First-principles data

r²SCAN+U predicts that InBr (space group Cmcm) has a volume of 32.5 Å³/atom. Experimentally, it has a volume of 32.67 Å³/atom (diffraction).
r2SCAN predicts that Co<sub>2</sub>La<sub>2</sub>O<sub>5</sub> (space group I-42m) has a largest altermagnetic splitting of 0.37 eV, a mean altermagnetic splitting of 0.059 eV and a lead of the best altermagnetic order over the best other of 16.1 meV per magnetic atom.
r2SCAN gives alpha-As<sub>2</sub>Se<sub>3</sub> a formation energy of -0.14 eV/atom. In experiments on it, the formation enthalpy is -85.9 kJ/mol, or -0.178 eV per atom (at 298 K, by fluorine combustion calorimetry).
r2SCAN predicts that Pd<sub>3</sub>SrGe<sub>2</sub> (space group P6/mmm) has a formation energy of -0.66 eV/atom.
r²SCAN+rVV10 gives Al3C3Pr (space group P6_3/mmc, no. 194) a density of 4.63 g/cm³, an energy above competing phases of 9 meV/atom and a states at Fermi level of 0.06 per eV per atom.
r²SCAN+U predicts that Ti<sub>3</sub>Fe<sub>5</sub>O<sub>12</sub> (space group P1) has a density of 4.87 g/cm³.
r²SCAN+rVV10 predicts that CdBaNa<sub>2</sub>P<sub>2</sub> (space group Pmc2<sub>1</sub>) has a volume of 25.1 Å³/atom.
the learned potential PET-OMATPES, at its own relaxed structure and not DFT's predicts that Rb3NiO6 (space group Cm) has a volume in a learned potential, at its own relaxed structure of 19.69 Å³ per atom, a formation energy in a learned potential, at its own relaxed structures of -1.065 eV per atom and an energy above rivals in a learned potential, at its own relaxed structures of 51 meV per atom.
r2SCAN gives W<sub>3</sub>As<sub>2</sub>O<sub>12</sub> (space group P31m) a volume of 15.4 Å³/atom.
r²SCAN+U gives SnCrO<sub>4</sub> (space group I4<sub>1</sub>md) a density of 6.01 g/cm³ and an energy above competing phases of 86 meV/atom.
r2SCAN gives AgMg<sub>7</sub> (space group P-6m2) a magnetic moment of 0.00 μB/atom.
r²SCAN+rVV10 predicts that BePr<sub>2</sub>Sb<sub>4</sub> (space group P-4m2) (remark: 4f levels left out) has a mean binding energy of Li in the voids of 0.82 eV per atom, a swelling on filling with Li of 6.5 %, a mean voltage on filling with Li of 0.82 V, an energy above rivals once filled with Li of 29 meV per atom and a mean voltage of filling it with Li of 0.82 V.
r2SCAN predicts that TlScLi<sub>2</sub> (space group R-3m) has a density of 5.41 g/cm³, an energy above competing phases of 17 meV/atom, a cohesive energy of 2.58 eV/atom and a states at Fermi level of 0.46 per eV per atom.
r2SCAN predicts that In<sub>2</sub>AgLiTe<sub>4</sub> (space group I-4) has an electronic permittivity by r2SCAN of 7.72.
r²SCAN+rVV10 predicts that PbSiSe3 (space group P21/c) has a magnetic moment of 0.00 μB/atom.
r2SCAN predicts that ScNbC2 (space group P4/mmm) (no spin) has a formation energy of -0.70 eV/atom.
r2SCAN predicts that PbBiO2F (space group P21/m) has a density of 8.68 g/cm³ and a cohesive energy of 3.99 eV/atom.
r²SCAN+rVV10 gives Th<sub>2</sub>Nd<sub>2</sub>Si<sub>3</sub>S (space group P4/mmm) a density of 6.78 g/cm³, an energy above competing phases of 36 meV/atom and a states at Fermi level of 0.29 per eV per atom.
the learned potential PET-MAD, at its own relaxed structure and not DFT's predicts that Ir<sub>2</sub>Rh<sub>2</sub>B (space group P3m1) has a volume in a learned potential, at its own relaxed structure of 12.62 Å³ per atom, a formation energy in a learned potential, at its own relaxed structures of -0.142 eV per atom and an energy above rivals in a learned potential, at its own relaxed structures of 64 meV per atom.
HSE06 predicts that AgSrP (space group P-6m2) has a calculated band gap of 0.00 eV.
r2SCAN gives Pb<sub>2</sub>Mn<sub>3</sub>H<sub>2</sub>P<sub>4</sub>O<sub>16</sub> (space group P2<sub>1</sub>/c) a volume of 12.3 Å³/atom. In experiments on it, the volume is 12.29 Å³/atom (296 K, diffraction).
r²SCAN+rVV10 predicts that WOF<sub>3</sub> (space group Immm) has a formation energy of -2.59 eV/atom.
r2SCAN predicts that Sc<sub>2</sub>CI (space group P6<sub>3</sub>/mmc) has a density of 5.03 g/cm³, a cohesive energy of 5.13 eV/atom and a states at Fermi level of 0.65 per eV per atom.
DD-r²SCANH with spin-orbit coupling predicts that RhOF (space group P4<sub>2</sub>/m) has a calculated band gap of 1.42 eV.